Simulation summary

Measurements on CaMoO4 (I41/a) find a band gap of 3.87 eV (powder, optical band gap).
Q: What does PBE0 give for scheelite-type CaMoO4 [I41/a]?
A: The calculated E_gap is 5.6 eV.

Q: What does GGA-PBEsol give for LaBa3O4 [No. 12] (ε_biax = -3% in the (001) plane)?
A: The calculated E_gap is 0.0 eV.

Task: estimate the r²SCAN+D4 result for Mg5TeSe4 [No. 71].
Answer: calculated E_gap 1.5 eV

As measured, unstrained ZnTiO3 (R-3) has a band gap of 3.1 eV.
Q: What does GGA-PBEsol give for ZnTiO3 [Cmc21] (-1.5% uniaxial strain along [010])?
A: The calculated E_gap is 2.5 eV.

Task: estimate the HSE result for Na2K3RbP2 [No. 156] (same cell size and shape as RbK3Na2As2).
Answer: calculated E_gap 0.8 eV

Q: What does HSE give for Ni4N [No. 221] (+2.4% biaxial (001) strain at constant perpendicular cell length)?
A: The calculated E_gap is 0.0 eV.

Q: What does rMS-RPBEl give for TaNbPt2S6Se2 [Cm] (-4.5% biaxial strain in the (001) plane, other dimensions held)?
A: The calculated E_gap is 0.0 eV.

Q: What does LAK give for ZrSn2SiO6 [No. 146]?
A: The calculated E_gap is 2.3 eV.

Q: What does HISS give for Rh2LaSi2N [No. 139] (ε_biax = +3% in the (100) plane)?
A: The calculated E_gap is 0.0 eV.

Q: What does HSE03 give for Ti2Hf2AsSb [No. 107]?
A: The calculated E_gap is 0.0 eV.

Task: estimate the HSE result for BaAl2ZrO6 [P-3m1].
Answer: calculated E_gap 3.7 eV

Task: estimate the HISS result for Ca10CuAg [I4/mmm] (+2.4% biaxial strain in the (110) plane).
Answer: calculated E_gap 0.0 eV

Task: estimate the OFR2 result for Zn3Ca2O5 [No. 160].
Answer: calculated E_gap 1.2 eV

Task: estimate the DSH result for TeSe3O8 [No. 40] (uniaxial strain ε = -3% along [010]).
Answer: calculated E_gap 5.8 eV

Experiment gives unstrained Ru2SrO6 (P-31m) a band gap of 0.4 eV (single crystal, 10 K, Ru L3 RIXS).
Q: What does GGA-PBEsol give for Ru2SrO6 [No. 162] (ε_biax = -1.6% in the (10-10) plane)?
A: The calculated E_gap is 0.0 eV.

Q: What does HSE give for Sr2AgBr5 [No. 15]?
A: The calculated E_gap is 3.5 eV.

Q: What does GW (G0W0@r²SCAN) give for Bi2Mg2LiK [No. 99]?
A: The calculated E_gap is 1.1 eV.

In the lab, SrZnO2 (Pnma) shows a band gap of 3.95 eV (nanostructure, optical absorption edge).
Task: estimate the HSE result for SrZnO2 [Cmcm] (on the lattice of BaZnO2).
Answer: calculated E_gap 3.1 eV

Q: What does MGGAC give for Ru2ZrSi [No. 225]?
A: The calculated E_gap is 0.5 eV.

Task: estimate the GW (G0W0@r²SCAN) result for Zn2MgS3 [No. 119].
Answer: calculated E_gap 4.0 eV

Task: estimate the GGA-PBEsol result for Cd3SbBrCl2 [Pm].
Answer: calculated E_gap 0.5 eV

Task: estimate the AM05 result for MgCaO2 [No. 59] (+2.4% biaxial (001) strain at constant perpendicular cell length).
Answer: calculated E_gap 3.8 eV

Experimentally, TaGaO4 (P2/c) has a band gap of 4.61 eV (powder, diffuse reflectance).
Task: estimate the HSE result for TaGaO4 [No. 12].
Answer: calculated E_gap 5.8 eV

Task: estimate the HSE result for Zn2Hg2CdTe5 [No. 119].
Answer: calculated E_gap 1.0 eV

Task: estimate the HSE result for AlGa2In3Sb6 [No. 25].
Answer: calculated E_gap 0.7 eV

Q: What does HSE give for AlIrRuHf [No. 216]?
A: The calculated E_gap is 0.6 eV.

Task: estimate the HSE result for FeVSb [No. 194] (uniaxial strain ε = +1.5% along [1-100]).
Answer: calculated E_gap 0.0 eV

Task: estimate the LDA result for BiAlZn2O6 [No. 146] (ε_biax = -3% in the (11-20) plane).
Answer: calculated E_gap 0.9 eV

Q: What does DD-RSH-CAM give for Zn3MgS3Se [No. 156]?
A: The calculated E_gap is 3.5 eV.

Q: What does BLYP give for Cs3PS3 [R3m] (remark: doubtful: it relaxed to a cell whose proportions differ from the given one's by over 8%)?
A: The calculated E_gap is 2.4 eV.

Q: What does HSE give for Ga3AlP4 [R3m] (-0.8% uniaxial strain along [0001])?
A: The calculated E_gap is 2.2 eV.

Q: What does vdW-DF-cx give for Al3BP4 [No. 160]?
A: The calculated E_gap is 1.1 eV.